DFT results

Sr4PbS5 [I4/mmm] by hybrid DFT (HSE06) -> computed E_g^dir 2.016 eV
trigonal Au₂CrO₂ [#164], same cell size and shape as Ag₂CrO₂ by hybrid DFT (HSE06) (remark: without LO-TO splitting) -> highest phonon wavenumber at q = 0 (without LO–TO splitting) 603 cm^-1
tetragonal AsCu₃Te₄ [#121] by DFT (r2SCAN) -> unit-cell parameter a 5.983 Å, c 11.85 Å, calculated density 6.077 g/cm³, average nearest-neighbor distance 2.561 Å
monoclinic Al₃Bi₂GaP₂ [#5] by PET-MAD-S 1.6 (machine-learned potential) -> Voigt–Reuss–Hill shear modulus 33.76 GPa, E_Hill 85.08 GPa, maximum phonon frequency at Γ (simulation cell) 406.1 cm^-1, enthalpy of mixing ΔH_mix from the I4̄2d end members Al₂PBi and Ga₂PBi 1.005 meV/atom, Poisson's ratio from the Hill-averaged bulk and shear moduli 0.260, speed of sound (longitudinal, polycrystalline) 4.513 km s⁻¹
monoclinic AlAsB₅Sb₅ [#6] by r²SCAN+D3(BJ) -> electron band mass 0.32 mₑ
BC8 Si, [111] axis strained uniaxially by +1.2% by DFT (r2SCAN) (remark: metallic, and in good metals electrons carry most of the heat; the lattice part leaves out scattering by electrons, so may be too high) -> lowest optical phonon frequency at Γ (imaginary shown as negative) 174.5 cm^-1, directionally averaged lattice thermal conductivity κ_L at 300 K 34.27 W m-1 K-1, κ_ph(300 K) perpendicular to the c axis 33.61 W m-1 K-1, lattice thermal conductivity κ_L along c at 300 K 35.61 W m-1 K-1, direction-averaged lattice contribution to the thermal conductivity at 300 K with every element isotopically pure 35.44 W m-1 K-1; vs expt.: unstrained Si (Ia-3): thermal conductivity 20 W/(m K) (polycrystal, 300 K, measured total)
tetragonal Fe₂MnNZn [#123], (110)-plane biaxial strain: +1% by DFT (LDA) -> DOS within ~0.2 eV of E_F 1.019 states/eV per atom, electron spin polarization in an energy window around E_F -19.93 %, highest spin moment of any atom 2.450 μ_B
cubic BaCrO₆SrTa [#216] by DFT (r2SCAN) (remark: not the ground state) -> net spin moment 0.30 Bohr magnetons per atom
trigonal As₅In₆N [#157], (101̄0)-plane biaxial strain: +1% by GFN1-xTB (tight binding) -> strain energy 1.257 meV/atom, avg. in-plane stress (+ = tension) 0.802 GPa
tetragonal Nb₂Ru₃ [#139] by PET-OMat-S (machine-learned potential) -> maximum phonon frequency at Γ (simulation cell) 254.2 cm^-1
MgTiF6 [Fm-3m] by MGGAC (remark: doubtful) -> harmonic average of the effective mass of holes over crystal directions 3.128 mₑ
Ca3CuSn2 [P4/mmm] by SevenNet-l3i5 (machine-learned potential) -> formation energy per atom -0.44 eV/atom
rhombohedral AgGaHg₂ [#160] by PET-MAD-S 1.6 (machine-learned potential) -> C44 10.27 GPa, Poisson's ratio from the Hill-averaged bulk and shear moduli 0.450, speed of sound (longitudinal, polycrystalline) 2.238 km s⁻¹, S-wave velocity of the polycrystalline material 0.677 km s⁻¹, elastic-constant Debye temperature T_D 83.37 K
monoclinic Cl₄GaSeTa [#5], ε = -3% along [100], all other strain components zero by r²SCAN+rVV10 -> average nearest-neighbor distance 2.415 Å, min. Cl–1NN distance 2.350 Å, first-shell Cl bond distance (max.) 2.355 Å
monoclinic Se₂SnTe₂Zn₂ [#3] by N12 -> volume 28.5 Å3/atom
rhombohedral AsAu₃H₃La₃Sb₂ [#146] by DFT-PBEsol (remark: doubtful: the gap is so narrow that the bands may be inverted) -> harmonic average of the effective mass of holes over crystal directions 0.158 mₑ
orthorhombic CN₃V₄ [#25], same cell size and shape as Ta₄CN₃ by PBEsol+SOC -> computed band gap E_g 0.00 eV
tetragonal LuMgY [#107], same cell size and shape as MgLaY by DFT (r2SCAN) -> isotropically averaged Drude plasma energy 2.981 eV, basal-plane Drude plasma energy ħω_p 2.849 eV, intraband plasma energy for polarisation parallel to the c axis 3.230 eV, ρ_0λ averaged over transport directions 18.82 10⁻¹⁶ Ω m², ρ_0λ within the basal plane 20.49 10⁻¹⁶ Ω m², ρλ along the c-axis 16.18 10⁻¹⁶ Ω m²
SnFe3Ge2 [P6/mmm] by DFT (r2SCAN) (remark: without LO-TO splitting) -> highest phonon wavenumber at q = 0 (without LO–TO splitting) 300 cm^-1
orthorhombic BiSbSe₃ [#31] by HSE06+D3(BJ) -> volume 26.1 Å3/atom
TiF [R-3m] by HISS -> computed band gap E_g 0.00 eV
Cs2NaInBr5Cl [I4mm] by hybrid DFT (HSE06) -> computed band gap E_g 3.23 eV
monoclinic BeBrCl₃Cu₂ [#8], (010)-plane biaxial strain: -2.4% by PET-OMat-S (machine-learned potential) -> strain energy 4.048 meV/atom, avg. in-plane stress (+ = tension) -1.251 GPa
zinc-blende BeS [F-43m], at 4.5 GPa by DFT (LDA) -> ε_∞ (isotropic average) 5.492, zero-frequency electronic refractive index (directional average) 2.343, signed birefringence (n_ε − n_ω) 0.000
pyroxene-type BiGaO₃, [001] axis strained uniaxially by -1.2% by DFT-PBEsol -> lowest optical phonon frequency at Γ (imaginary shown as negative) 24.15 cm^-1, ε_∞ (isotropic average) 5.351, zero-frequency electronic refractive index (directional average) 2.313
K2NiF4-type Ca₂O₄Si [#139] by rev-vdW-DF2 -> computed band gap E_g 4.35 eV
triclinic Pt₅Sn [#2] by HSEsol -> DOS within ~0.4 eV of E_F 0.506 states/eV per atom
BeCdO2 [Pmc21] by DFT (r2SCAN) -> low-frequency dielectric constant 11.2
SnPbSi6 [P-42m] by hybrid DFT (HSE06) -> electron band mass 0.19 mₑ
CaPtO3 [Cmcm] by r²SCANh -> computed band gap E_g 2.64 eV
tetragonal Al₂ScTiZn₄ [#123] by PET-OMat-S (machine-learned potential) -> volume 16.1 Å3/atom
GaAl2BP4 [R3m], +2.4% biaxial strain in the (0001) plane by DFT-PBEsol -> volume 18.8 Å3/atom